Q: What does PBEsol give for a Gd-for-Mo substitution (Gd_Mo) in α-molybdenum diboride (space group No. 191) (1 out of 8)?
A: The unit-cell edge length a is 3.046 angstrom, the c-axis lattice parameter is 3.331 angstrom, the mean distance between the dopant and its 12 nearest neighbours is 2.469 angstrom and the per-atom volume change ΔV/V0 is 3.475 %.

Task: estimate the LDA result for a (010) slab of MgCN2 (magnesium carbodiimide) (space group No. 62) (6.5 Å thick film).
Answer: IP 6.09 eV

Task: estimate the PBEsol result for SnNi2Se2S (space group No. 12).
Answer: average DOS within approximately ±0.4 eV of the Fermi level 0.541 states/eV per atom, G_Hill 29.96 GPa, Hill Young's modulus EH 78.62 GPa, maximum zone-centre vibrational frequency of the computational cell 331.8 cm⁻¹, ΔE_mix vs. P-3m1 SnNi2Se3 and P-3m1 SnNi2S3 5.992 meV/atom and Hill-averaged Poisson ratio 0.312

Q: What does r²SCAN give for a Pd-for-Pt substitution (Pd_Pt) (next to 3 Ni and 9 Pt) in Co3Pt3Ni (space group No. 160) (doped with 8.33% palladium)?
A: The average DOS within approximately ±0.4 eV of the Fermi level is 0.971 states/eV per atom, the electron spin polarization in an energy window around EF is -63.43 %, the total magnetic moment per cell is 29.16 Bohr magnetons and the max. atomic spin moment ms is 2.124 Bohr magnetons.

Task: estimate the HSE06 result for IrB3 (space group P63/mmc).
Answer: average DOS within approximately ±0.4 eV of the Fermi level 0.312 states/eV per atom

Q: What does AM05 give for a (110) slab of Zr4FeAg (space group No. 124) (9.2 Å thick film) (remark: doubtful: it includes the strain energy of another functional's geometry)?
A: The surface energy per unit area is 1.44 J/m².

Task: estimate the HSE06 result for a (100) slab of In4GaP5 (space group No. 82) (9.1 Å thick film).
Answer: calculated bandgap 1.66 eV
As measured, bulk Ga0.2In0.8P (alloy, F-43m) has a band gap of 1.54 eV (single crystal, 300 K, direct, absorption).

Q: What does PBEsol give for K2NiF4-type distrontium titanate?
A: The calculated bandgap is 2.00 eV.
In the lab, it shows a band gap of 3.33 eV (Ruddlesden-Popper n=1 layered perovskite, tetragonal, powder, UV-Vis diffuse reflectance).